Computed values

Tl2CdInCl5 [#71] was studied in r2SCAN+rVV10, where its m_e* (DOS) equals 0.98 m0, its effective density of states in the conduction band at room temperature equals 2.4e+19 per cm³, its spacing of the two lowest CBs equals 0.65 eV, its m_h* equals 0.87 m0, its hole density-of-states effective mass equals 2.3 m0 and its N_V (300 K) equals 8.9e+19 per cm³.

Within r2SCAN+U, tokyoite (Ba2MnV2O8(OH)) is found to have a volume of 13.7 Å³/atom. Experiment gives it a volume of 13.60 Å³/atom (293 K, diffraction).